Computed values

According to DFT (PBEsol), trigonal PbSi5 [#156] has a C33 of 141.0 GPa, a C44 of 36.14 GPa, a ν_H of 0.280, a speed of sound (longitudinal, polycrystalline) of 5.346 km s⁻¹, an aggregate shear-wave velocity V_S of 2.955 km s⁻¹ and an elastic Debye temperature θ_D of 344.3 K.

At the DFT (PBEsol) level, Cs2S3 [Cmc21] shows a directionally averaged hole effective mass (harmonic mean) of 3.041 m_0.

According to DFT (PBE), GaSc2BN4 [Pm] has a CBM effective mass of 0.82 m_0.

At the PBE+D3(BJ) level, tetragonal LaOBiTe2 [#129] shows a calculated direct band gap of 0.779 eV.

At the r²SCANh level, cubic Ba2TiSnO6 [#225] (-1.2% (001) biaxial strain) shows a calculated energy gap of 4.4 eV.

At the PET-OMAD-S+D3(BJ) (machine-learned potential) level, trigonal ordered InSe0.75S0.25 [#156] shows a cell volume per atom of 27 Å³ per atom.

At the WC level, MnZnTe2 [R-3m] shows an average DOS within approximately ±0.2 eV of the Fermi level of 0.507 states/eV per atom, a mean Fermi velocity ⟨v_F⟩ of 4.885 10⁵ m/s, a spin polarization near the Fermi level of -3.81 % and a largest atomic spin magnetic moment of 3.617 μ_B.

According to DFT (PBEsol), vacancy-ordered double perovskite Cs2PdI6 (+2% uniaxial deformation along [110], cell otherwise fixed) has a nearest-neighbor distance averaged over all atoms of 2.969 Å, a shortest center-to-vertex distance in the Pd coordination polyhedron of 2.688 Å and a maximum first-shell bond length around palladium of 2.690 Å.

At the DFT-LDA level, cubic Al4PN3 [#215] (remark: without LO-TO splitting) shows a highest Γ-point phonon frequency of 581 cm^-1.

At the PET-OMat-S (machine-learned potential) level, rhombohedral ordered In0.75Ga0.25Sb [#160] shows a cell volume per atom of 35 Å³ per atom.

At the r²SCAN+rVV10 level, tetragonal Hf2Pd [#139] shows a C13 of 126.5 GPa, a C33 of 169.7 GPa, a C44 of 76.98 GPa, a ν_H of 0.322, a speed of sound (longitudinal, polycrystalline) of 4.131 km s⁻¹ and an aggregate shear-wave velocity V_S of 2.119 km s⁻¹.

At the hybrid DFT (HSE06) level, tetragonal ScPb2BiO6 [#123] (lattice fixed to that of ScPb2NbO6) shows a calculated direct band gap of 1.436 eV.

According to AM05, monoclinic Pb2Bi2Te5 [#8] (remark: doubtful: it includes the strain energy of another functional's geometry) has a formation energy of -0.2 eV atom⁻¹. Experimentally, Pb2Bi2Te5 (P-3m1) has a formation enthalpy of -225 kJ/mol.

According to DFT (PBE), Ba2RuNbO6 [P4/mmm] (+1.6% biaxial strain in the (110) plane) has a total magnetic moment per atom of 0.1 Bohr magnetons per atom.

At the GFN1-xTB (tight binding) level, InGa3AlN5 [R3m] shows a cell volume per atom of 14 Å³ per atom.

At the revPBE level, orthorhombic Pb3SnS2Se2 [#47] (ε_[100] = -3%, uniaxial) shows an energy relative to the unstrained structure of 4.761 meV atom⁻¹ and a uniaxial stress σ (positive in tension) of -1.748 GPa.

According to DFT (PBEsol), Hf3Mo2CrN6 [P3m1] (+1% uniaxial strain along [11-20]) (remark: not the ground state) has a total magnetic moment per atom of 0.2 Bohr magnetons per atom.

At the PBE+D3(BJ) level, rhombohedral PtNiTe2 [#160] (+0.5% (0001) biaxial strain) shows a cell volume per atom of 21 Å³ per atom.

According to LAK, Hf3TiNb2N6 [P-3m1] (+1.5% biaxial strain in the (0001) plane) has a calculated energy gap of 0.0 eV.

At the PBE+D3(BJ) level, trigonal ordered GaTe0.5Se0.5 [#156] (17% unlike-species pairs, P3m1 ordering) shows a calculated energy gap of 0.2 eV. When GaTe0.5Se0.5 (alloy, monoclinic, C2/m) is measured, the band gap is 1.8 eV (nanostructure, photoluminescence).

At the PET-OMat-S (machine-learned potential) level, rhombohedral ordered Ta0.5Nb0.5C [#166] (-1.5% (0001) biaxial strain) shows an energy relative to the unstrained structure of 8.405 meV atom⁻¹ and an average in-plane stress (tensile positive) of -8.162 GPa.

According to DFT (PBEsol), a 2D sheet of ordered PbS0.5Se0.5 (remark: doubtful) has an ionization potential (IP) of 4.4 eV.

At the PET-OMAD-S (machine-learned potential) level, TiNbGe4 [Amm2] (remark: without LO-TO splitting) shows a highest Γ-point phonon frequency of 265 cm^-1.

According to DFT (r2SCAN), cubic SrRuO3 [#221] (pressurized to 2.5 GPa) has an average DOS within approximately ±0.2 eV of the Fermi level of 0.236 states/eV per atom, a spin polarization near the Fermi level of -63.82 % and a largest atomic spin magnetic moment of 1.493 μ_B. Measurements on SrRuO3 (perovskite, Pnma) at ambient pressure find an ordered moment of 1.4 μB (for Ru, neutron diffraction).